Calculations on hexagonal PuIr3B2 (P6/mmm, no. 191) with DFT (PBEsol) yield a calculated electronic band gap of 0.00 eV.

With HSE06+D3(BJ), we obtain for triclinic C7H10O5 (P1, no. 1) (at 4 GPa) a calculated electronic band gap of 6.40 eV.

With r²SCAN+D3(BJ), we obtain for hexagonal NbRe3S4Se4 (P-6m2, no. 187) a calculated electronic band gap of 0.00 eV.

With DFT (PBEsol), we obtain for orthorhombic ZrNb3Si2 (Fmm2, no. 42) (+2% biaxial strain in the (010) plane) a calculated electronic band gap of 0.00 eV.

Calculations on tetradymite-type Sb2SeTe2 (-3% biaxial strain in the (11-20) plane) with rev-vdW-DF2 yield a calculated electronic band gap of 0.00 eV. As measured, unstrained Sb2SeTe2 (R-3m) has a band gap of 0.34 eV (296 K, optical transmission).

With HSE06+D3(BJ), we obtain for triclinic C7H11NO5 (P-1, no. 2) (+2% uniaxial strain along [010], other dimensions held) a calculated electronic band gap of 3.91 eV.

Calculations on hexagonal SrHOCl (P6_3mc, no. 186) (+1.5% biaxial strain in the (11-20) plane) with mBJ yield a calculated electronic band gap of 7.58 eV.

With GLLB-SC, we obtain for triclinic Pb4H6Cl10Si4 (P-1, no. 2) a calculated electronic band gap of 3.69 eV.

With DFT (PBEsol), we obtain for orthorhombic Cu2ZnTiS2Se2 (Fmm2, no. 42) a calculated electronic band gap of 0.38 eV.

With TPSS, we obtain for tetragonal Sc5Ag4In (P4/mmm, no. 123) (+2.25% biaxial strain in the (001) plane) a calculated electronic band gap of 0.00 eV.

Calculations on tetragonal Ti2TaMoRh2 (P4mm, no. 99) with DFT (PBEsol) yield a calculated electronic band gap of 0.00 eV.

With HSE06 hybrid DFT, we obtain for trigonal Ga8P4As3Sb (P3m1, no. 156) (+1% uniaxial strain along [11-20]) a calculated electronic band gap of 0.30 eV.